Calculated properties

| crystal | space group | case | theory | average volume per atom [Å3/atom] | expt. |
|---|---|---|---|---|---|
| InGaP2 | P3m1, trigonal | -2% uniaxial strain along [1-100] | PET-MAD-S 1.6 (machine-learned potential) | 22.7 | - |
| CsTlBr3 | Fm-3m, cubic | - | DFT (PBEsol) | 37.5 | - |
| SrN2 | I4/mmm, tetragonal | - | PET-OMAD-S (machine-learned potential) | 14.7 | - |
| CsAlO2 | Fd-3m | -1% biaxial strain in the (001) plane | PET-OMat-S (machine-learned potential) | 17.1 | unstrained CsAlO2 (Fd-3m): volume = 16.60 Å³/atom (diffraction) |